Calculated properties

We ran DFT-r2SCAN on GaIrRuV [F-43m, No. 216] (at 4.5 GPa) and found that its volume is 13.4 Å3/atom.
We ran PET-OMAD-S (machine-learned potential) on half-Heusler IrSbTi and found that its volume is 19.1 Å3/atom.
When Al2C4Ti5V [P-3m1, No. 164] is calculated with DFT-PBEsol, the volume is 12.1 Å3/atom.
When TeYZr [P4/nmm, No. 129] is calculated with mBEEF, the volume is 24.7 Å3/atom.
When BInNP [R3m, No. 160] (at 15 GPa) is calculated with SCAN+rVV10, the volume is 12.6 Å3/atom.
We ran DFT-PBEsol on TiMo5 [P-3m1] and found that its volume is 15.3 Å3/atom.
When Hg3S3SeZn [Pm, No. 6] is calculated with Stillinger-Weber (force field), the volume is 24.5 Å3/atom.
When AlScZr2 [P4/mmm, No. 123] is calculated with HSE12, the volume is 21.0 Å3/atom.
We ran PET-OMat-S (machine-learned potential) on GaRuSc2 [P4/mmm, No. 123] (at 1.5 GPa) and found that its volume is 17.6 Å3/atom.
Measurements on HZnOF (Pnma) find a volume of 9.38 Å³/atom (diffraction). When HZnOF [Pnma] is calculated with DFT-HSE06, the volume is 9.6 Å3/atom.
When SnSTe [I212121] (-1% uniaxial strain along [100]) is calculated with DFT-HSE06, the volume is 35.7 Å3/atom.
When β1-AlCu3 (-0.75% uniaxial strain along [111]) is calculated with DFT-HSE06, the volume is 12.5 Å3/atom.
When PdPtNi2Ge2 [P4mm] is calculated with DFT-r2SCAN, the volume is 13.5 Å3/atom.
When C5NbSi3Ta [P3m1, No. 156] (at 3 GPa) is calculated with DFT-r2SCAN, the volume is 11.8 Å3/atom.
We ran DFT-PBEsol on LaNi2Ag3 [P6/mmm] and found that its volume is 17.6 Å3/atom.
We ran r2SCAN+D3(BJ) on HfSe3 [P21/m] and found that its volume is 23.6 Å3/atom.
Experimentally, InSb (F-43m) has a volume of 33.98 Å³/atom (diffraction). We ran SOGGA on InSb [I41/amd] and found that its volume is 25.6 Å3/atom.
We ran DFT-HSE06 on HfNi2Si2 [I4/mmm, No. 139] and found that its volume is 13.4 Å3/atom.
We ran DFT-PBEsol on CsVSe2 [C2/c] and found that its volume is 31.8 Å3/atom.
We ran HSE12 on Pt2B [Pnnm] and found that its volume is 12.9 Å3/atom.
We ran DFT-PBEsol on HfO8Si2Zr [I-4, No. 82] (+1.2% biaxial strain in the (001) plane) and found that its volume is 9.9 Å3/atom.
Experimentally, GeO2 (P42/mnm) has a volume of 9.26 Å³/atom (diffraction). When germania [Pna21, No. 33] is calculated with PET-OMAD-S (machine-learned potential), the volume is 15.6 Å3/atom.
When pyrochlore Lu2V2O7 [Fd-3m] (-2.4% uniaxial strain along [110]) is calculated with DFT-r2SCAN, the volume is 10.9 Å3/atom.
When CaGa2N4Si [I-42m, No. 121] is calculated with PET-MAD-S 1.6 (machine-learned potential), the volume is 11.7 Å3/atom.
When C6Mo3Si2Ti [P3m1, No. 156] is calculated with r2SCAN-L, the volume is 12.0 Å3/atom.
When GaLaPd [Imm2, No. 44] is calculated with DFT-r2SCAN, the volume is 22.0 Å3/atom.
When BiSbSe5Sn2 [Cm, No. 8] is calculated with MS-B86bl, the volume is 29.4 Å3/atom.
We ran HISS on Al2N5Sc2Y [R3m, No. 160] (+3% biaxial strain in the (0001) plane) and found that its volume is 11.1 Å3/atom.
We ran AM05 on Na2LiRhH6 [P-3m1] and found that its volume is 11.8 Å3/atom.
We ran GFN1-xTB (tight binding) on Ag2Br2Cl2Hg [C2, No. 5] (remark: doubtful: it relaxed to a cell whose proportions differ from the given one's by over 8%) and found that its volume is 32.3 Å3/atom.
When Ag2La2ON3 [Pm] is calculated with DFT-HSE06, the volume is 15.3 Å3/atom.
When AuCs3F6 [P-1, No. 2] (at 4 GPa) is calculated with DFT-PBEsol, the volume is 19.8 Å3/atom.